DFT results

In experiments on BAs (F-43m), the volume is 13.63 Å³/atom (diffraction). LAK gives wurtzite BAs a volume per atom of 14 A^3/atom.
DFT (PBEsol) gives rhombohedral Ti$_{2}$AlCuO$_{6}$ in R3, rhombohedral ((0001) plane strained biaxially by -0.75%) an E$_{strained}$ − E$_{unstrained}$ of 1.491 meV atom⁻¹ and an average in-plane normal stress (+ tensile, − compressive) of -3.320 GPa.
Stillinger-Weber (force field) gives trigonal ZnCdSSe in P3m1, trigonal a single-crystal elastic constant C44 of 33.80 GPa, a Poisson's ratio (Hill) of 0.282, a longitudinal acoustic velocity (polycrystalline average) of 4.771 km/s, a polycrystalline transverse sound velocity of 2.628 km/s and an elastic-constant Debye temperature T$_{D}$ of 304.0 K.
DFT (PBE) predicts that B2 AgMg in Pm$\bar{3}$m, cubic (-1.5% [110] uniaxial strain) has a density of states within about 0.2 eV of the Fermi energy of 0.285 states/eV per atom, a mean Fermi velocity ⟨v$_{F}$⟩ of 12.65 10⁵ m/s, an E$_{strained}$ − E$_{unstrained}$ of 1.195 meV atom⁻¹ and a stress along the uniaxial loading direction (positive for tension) of -1.319 GPa.
As measured, InN (P63mc) at ambient pressure has a band gap of 0.7 eV (300 K, direct). hybrid DFT (HSE06) gives w-InN (external pressure of 1.5 GPa) a calculated band gap E$_{g}$ of 0.8 eV.
hybrid DFT (HSE06) predicts that monoclinic TiSn$_{2}$Pb$_{3}$O$_{9}$ in Pm, monoclinic has a calculated band gap E$_{g}$ of 3.1 eV.
DFT (PBEsol) gives MgCd2Zn3O6 in R3 (remark: doubtful: it includes the strain energy of another functional's geometry) a formation energy per atom of -1.4 eV per atom.
PBE+D3(BJ) gives monoclinic Hf$_{2}$S$_{2}$SeTe in Pm, monoclinic a volume per atom of 24 A^3/atom.
DFT (PBEsol) gives orthorhombic TiHfC$_{2}$ in Pmmn, orthorhombic an electronic density of states at the Fermi level N(E$_{F}$) of 0.146 states/eV per atom.
DFT (PBEsol) predicts that cubic AlAs ((110) plane strained biaxially by -1.6%) has a directionally averaged hole effective mass (harmonic mean) of 0.240 m0.
DFT (PBEsol) gives C15 Pt$_{2}$Na (external pressure of 2.5 GPa) (remark: without LO-TO splitting) a highest Γ-point phonon frequency of 258 cm^-1.
r2SCAN+rVV10 predicts that ZrHf2SSe5 in P3m1 (+1% uniaxial strain along [0001]) (remark: without LO-TO splitting) has a highest Γ-point phonon frequency of 303 cm^-1.